Computed values

tetragonal FeCuMg14O16 [P4/mmm, no. 123]
functional: DFT-PBEsol
atomic volume: 9.4 Å³/atom

monoclinic ordered CuIn0.5Ga0.5O2 [C2/m, no. 12], under 2.5 GPa
functional: DFT-r2SCAN
a-axis lattice constant: 11.59 Å
lattice parameter b: 3.103 Å
c-axis length: 5.429 Å
density: 6.460 g/cm3
average nearest-neighbor distance: 1.889 Å
distance from indium to the closest atom in its first coordination shell: 2.142 Å

orthorhombic ordered Hf0.5Ti0.5WSi4 [Amm2, no. 38]
functional: DFT-PBEsol
mean density of states in a window of roughly ±0.4 eV centred on E_F: 0.414 states/eV per atom

rhombohedral MnPd3Rb2O6 [R-3m, no. 166]
functional: DFT-r2SCAN
magnetic moment per atom: 0.00 μB per atom

tetragonal InZn2AgSe4 [I-42m, no. 121]
functional: PET-OMAD-S (machine-learned potential)
atomic volume: 24.7 Å³/atom

CrZr4NbN6 [P-3m1]
functional: LAK
magnetic moment per atom: 0.17 μB per atom

InGa4P4Sb [R3m], +1% uniaxial strain along [0001]
functional: DFT-PBEsol
atomic volume: 22.9 Å³/atom

orthorhombic AlGaNAs [Pmm2, no. 25]
functional: MACE-MPA-0 (machine-learned potential)
remark: doubtful: it relaxed to a cell whose proportions differ from the given one's by over 8%
atomic volume: 16.2 Å³/atom

cubic perovskite NbRbO3, at the lattice parameters of KNbO3
functional: PBE0@PBE
calculated minimum vertical band gap: 4.501 eV

monoclinic NiPS3 [C2/m, no. 12], -0.5% (001) biaxial strain
functional: DFT-HSE06
calculated E_gap: 2.83 eV
lab value: NiPS3 (C2/m): optical gap 1.8 eV (roughly, the onset of absorption above weak d–d peaks, between 10 and 400 K, by spectroscopic ellipsometry, on a single crystal)

rhombohedral MoSnLi2O6 [R3, no. 146]
functional: PET-OMAD-S (machine-learned potential)
elastic constant C44: 93.53 GPa
Poisson's ratio ν_H in the Hill approximation: 0.228
longitudinal wave speed c_L in a polycrystal: 6.702 km s⁻¹
transverse wave speed c_T in a polycrystalline solid: 3.977 km s⁻¹
θ_D from elastic constants: 601.1 K

orthorhombic InNi2Sb [Pmn2_1, no. 31], -2% uniaxial deformation along [010]
functional: DFT-PBEsol
atomic volume: 16.0 Å³/atom